| compound | space group | case | theory | volume [Å³ per atom] | measured |
|---|---|---|---|---|---|
| 8H-silicon carbide | - | initial space group P63mc, form 1 | DFT-PBEsol | 10.4 | volume 10.34 Å³/atom (8-layer polytype, diffraction) |
| VWC₂ | Pmm2 | under biaxial strain of -1.5% in the (001) plane | DFT-r2SCAN | 9.7 | - |
| Pt5Ni3Ge2Si6 | Pm | +1.2% uniaxial strain along [100] | PET-OMat-S (machine-learned potential) | 14.5 | - |
| LaBiFe₂O₆ | R3 | - | MACE-MPA-0 (machine-learned potential) | 12.8 | - |
| LiNi₄Au₂Cd | Pmmm | - | PET-OMat-S (machine-learned potential) | 14.0 | - |
| Sn4SSeTe2 | Pm | +0.8% biaxial strain in the (001) plane | DFT-r2SCAN | 30.7 | - |
| CoNiCu₂ | P3m1 | under biaxial strain of -1% in the (0001) plane | PET-OMat-S (machine-learned potential) | 11.2 | - |
| alpha-Ta2C | P-3m1 | +1.2% biaxial strain in the (0001) plane | DFT-PBEsol | 13.9 | unstrained Ta2C (P-3m1): volume 13.77 Å³/atom (293 K, diffraction) |
| BaCuSnO₄ | I4mm | - | DFT-PBEsol | 13.5 | - |
| GaAlO₃ | R32 | - | SevenNet-0 (machine-learned potential) | 9.4 | - |
| GeSi3 | Cmcm | - | Tersoff (force field) | 20.6 | - |
| α′-Ag3In | Pm-3m | - | DFT-PBE | 19.0 | volume 17.79 Å³/atom (diffraction) |
| KGeAsCl2 | P-6m2 | at 4.5 GPa | MACE-MPA-0 (machine-learned potential) | 26.1 | - |
| CaSrTi₂O₆ | Amm2 | - | DFT-PBE | 11.9 | - |
| HfZr₂SiO₈ | Pmm2 | - | DFT-PBEsol | 10.5 | - |
| AuSbSn₂O₆ | Pmm2 | - | DFT-PBE | 14.0 | - |
| GeSb2S4 | I-4m2 | at 1.5 GPa | DFT-PBE | 23.0 | - |
| titanium monosilicide | Cmmm | - | DFT-PBE | 14.6 | - |
| Cd₃CTe | Pmmm | - | SevenNet-l3i5 (machine-learned potential) | 24.0 | - |
| ScNbS₄ | P2/m | under biaxial strain of +0.75% in the (100) plane | PBE+D3(BJ) | 20.0 | - |
| B2 RuAl | Pm-3m | +1.2% uniaxial strain along [110] | DFT-PBEsol | 13.4 | unstrained RuAl (Pm-3m): volume 13.39 Å³/atom (diffraction) |
| TeSe | F4̄3m | - | SevenNet-0 (machine-learned potential) | 37.9 | - |
| Li2MnF6 | P-31c | +1.5% uniaxial strain along [0001] | MACE-MPA-0 (machine-learned potential) | 11.2 | unstrained Li2MnF6 (P-3m1): volume 10.44 Å³/atom (diffraction) |
| 4H-silicon | - | under biaxial strain of +3% in the (112̄0) plane | modified Tersoff (force field) | 20.7 | unstrained Si (Fd-3m): volume 20.02 Å³/atom (diffraction) |